Computed values

Calculations on Sc(CO₃)F (Pmma) with hybrid DFT (HSE06) (remark: without LO-TO splitting) yield a maximum zone-center phonon frequency (no LO-TO splitting) of 1655 cm^-1.

With DFT-PBEsol, we obtain for LiPaO3 (R3c) a volumetric mass density of 7.31 g cm⁻³.

When Bi2O2Se (I4/mmm) is measured, the formation enthalpy is -437.7 kJ/mol (298 K, temperature dependence of measured decomposition pressure). With r2SCAN+D4, we obtain for Bi₂O₂Se (I4/mmm) an E_f of -1.10 eV/atom.

With vdW-DF-cx, we obtain for NH₄AgCl₄ (P4̄) a volumetric mass density of 2.38 g cm⁻³.

Calculations on Ba₂BiO₂(AsO₄) (Cmc2₁) with DFT-PBEsol yield a lowest eigenvalue of the piezoelectric strain tensor d_3jk (field along polar axis 3) of -0.6 pC/N, a maximum thickness-shear electromechanical coupling coefficient k² of 3.1 %, a highest e31,f of a substrate-clamped film of 0.41 C/m² and a maximum energy harvesting figure of merit e31,f²/ε of 1.5 GPa.

Calculations on LaPtSb (P63mc) with DFT (r2SCAN) yield an electrical resistivity of a square nanowire 8 nm wide at 300 K (r2SCAN) of 112.7 μΩ-cm.

Calculations on Ti2GeSi3 (C2) with DFT (r2SCAN) yield a V/N of 14.4 Å³/atom.

With DFT (r2SCAN), we obtain for NaCON (R-3c) a net spin moment of 0.00 μ_B/atom.

Calculations on BaMo₂N₄ (Pmn2₁) with DFT (r2SCAN) yield a V/N of 19.7 Å³/atom.

Calculations on KSr₃Cu₄ (P6̄m2) with DFT (r2SCAN) yield a V/N of 32.2 Å³/atom.

Experiment gives Sr2TiO4 (I4/mmm) a band gap of 3.33 eV (Ruddlesden-Popper n=1 layered perovskite, tetragonal, powder, UV-Vis diffuse reflectance). Calculations on Ruddlesden-Popper Sr2TiO4 (I4/mmm) with GW (G₀W₀@r2SCAN) yield a calculated bandgap of 3.97 eV.

Calculations on RbTh₂Se₆ (Immm) with r2SCAN+rVV10 yield a volumetric mass density of 6.27 g cm⁻³, a decomposition energy (negative if stable) of 21 meV per atom, an energy of cohesion of 4.98 eV/atom and a N(EF) of 0.08 per eV per atom.

Calculations on RaAuH₂ (I4/mcm) with DFT (r2SCAN) yield a net spin moment of 0.00 μ_B/atom.

With r2SCAN+rVV10, we obtain for NdLuO₂Br₂ (P4mm) a V/N of 20.3 Å³/atom.

With DFT (r2SCAN), we obtain for LaNiC₂ (Cc) a V/N of 13.8 Å³/atom.

With DFT (r2SCAN), we obtain for NbSe₂ (Fd3̄m) an E_f of -0.91 eV/atom.

Calculations on Ba₂Cu₂Ga (P3̄m1) with linear response in PBEsol yield an electron-phonon interaction constant λ of 0.70.

Calculations on La₂O₂Te (I4/mmm) with r2SCAN+rVV10 yield a CBM effective mass of 1.59 m0.

Calculations on Li₂Ga₂TeSe₃ (C2) with a thermal average over PBEsol's bands (fitted to HSE06's, with spin-orbit coupling) yield a conductivity effective mass of holes from the HSE06 band structure of 0.631 m0.

Experimentally, Zn2SiO4 (R-3) has a static permittivity of 6.6 (polycrystal, millimetre-wave dielectric measurement). Calculations on Zn2SiO4 (R-3) with DFT (r2SCAN) yield a low-frequency dielectric constant of 6.9.

With HSE06 with spin-orbit coupling, we obtain for CsAu(IO₃)₄ (P1) a valley splitting Δv of the valence band edge at the HSE06 level of 28 meV and a HSE06+SOC band gap indirectness (E_dir − Eg) of 0.04 eV.

With r2SCAN+D4, we obtain for GaGe₃Te (R3̄m) a closest approach in energy of the top valence band to the next lower band around the VBM of 0.00 eV, a minimum eigenvalue of the hole effective-mass tensor of 0.14 m0, a highest hole effective mass in any crystal direction of 0.68 m0, a splitting between the top two valence bands at the VBM of 0.08 eV, an averaged effective mass of the heavier carrier type (electron or hole) of 0.30 m0 and a contrast in directionality between electrons and holes of 48.4.

With r2SCAN+rVV10, we obtain for WTeO₅ (P2/c) a net spin moment of 0.00 μ_B/atom.

Calculations on Cs₂MgBr₄ (Pnma) with DD-r2SCANH with spin-orbit coupling yield a calculated bandgap of 7.26 eV.